We ran DFT (r2SCAN) on Hf1 Ti2 Zn3 in P-3m1 and found that its mean Bader charge on hafnium atoms is 1.09 e, its mean Bader charge on titanium atoms is 1.07 e and its mean Bader charge on zinc atoms is -1.08 e. When Cu1 Y3 Zn2 in P4/mmm is calculated with DFT (r2SCAN) (remark: metallic, and in good metals electrons carry most of the heat), the electronic thermal conductivity κe at room temperature estimated using the Wiedemann-Franz law is 14 W m⁻¹ K⁻¹, the Pugh's ratio B/G is 1.91, the speed of sound (longitudinal) is 4.46 km/s, the transverse wave speed cT is 2.48 km/s, the average elastic wave velocity vm is 2.76 km/s, the Debye characteristic temperature is 293 K and the minimum lattice thermal conductivity is 0.67 W m⁻¹ K⁻¹. When C28H26Cl6N4Pt in P-1 is calculated with r²SCAN+rVV10, the number of 2p electrons per nitrogen atom in filled states is 3.6, the normalized first moment of the occupied N 2p projected density of states about the VBM is -5.11 eV, the number of 1s electrons per hydrogen atom in filled states is 0.7, the normalized first moment of the occupied H 1s projected density of states about the VBM is -5.31 eV, the number of 5d electrons per platinum atom in filled states is 8.0 and the normalized first moment of the occupied Pt 5d projected density of states about the VBM is -3.24 eV. When Ag2AlSbTe4 in I-4 is calculated with r²SCAN+rVV10, the normalized first moment of the occupied Sb 5p projected density of states about the VBM is -3.80 eV, the number of 5s electrons per tellurium atom in filled states is 1.8, the normalized first moment of the occupied Te 5s projected density of states about the VBM is -11.63 eV, the number of 5p electrons per tellurium atom in filled states is 4.5 and the normalized first moment of the occupied Te 5p projected density of states about the VBM is -3.04 eV. When ScTaNbO6 in P42nm is calculated with DFT (r2SCAN), the G is 94.7 GPa, the Young's modulus E is 249 GPa, the Poisson's ratio (μ) is 0.31, the volumetric mass density is 6.44 g/cm3, the K is 222 GPa and the universal elastic anisotropy index is 1.4. We ran r²SCAN+SOC on Ag1 B2 Br8 Tl1 in R-3 and found that its r2SCAN gap with SOC is 3.63 eV. When Ga1 La3 in P2_1/m is calculated with DFT (r2SCAN), the mean Bader charge on lanthanum atoms is 0.54 e and the mean Bader charge on gallium atoms is -1.63 e. We ran DFT (r2SCAN) on NaC3O3N3H3Cl in P63/mmc and found that its atomic volume is 12 Å3/atom. As measured, it has a volume of 11.62 Å³/atom (298 K, diffraction).